compound & symmetry & case & functional & remark & net magnetic moment μ [μB/atom] & experiment \\
\hline
full-Heusler ZrCo$_2$Ga & Fm$\bar{3}$m & +2% biaxial strain in the (001) plane, other dimensions held & LDA & - & 0.2 & - \\
MnCo$_3$Ga$_2$ & P$\bar{3}$m1 & at 6 GPa & optB88-vdW & - & 0.7 & - \\
nickelous oxide & Fm$\bar{3}$m & +1.6% biaxial strain in the (001) plane & HSEsol & not the ground state & 1.0 & - \\
FeAu$_2$Ga & Fm$\bar{3}$m & - & v2-sregTM & not the ground state & 0.8 & - \\
WCr$_2$PtC & P4/mmm & +1% biaxial strain in the (001) plane & LDA & - & 0.0 & - \\
dicobalt boride & I4/mcm & -1% uniaxial strain along [110] & optB86b-vdW & - & 0.6 & unstrained Co2B (Al2Cu type, I4/mcm): saturation moment per atom = 0.507 μB (bulk magnetic measurements) \\
Zr2FeIn3 & P63/mmc & - & HSE06 & not the ground state & 0.7 & - \\
L12 FePd$_3$ & - & -2.4% uniaxial strain along [110] & LDA & - & 1.1 & unstrained FePd3 (Pm-3m): saturation moment per atom = 1.1 μB (magnetic induction) \\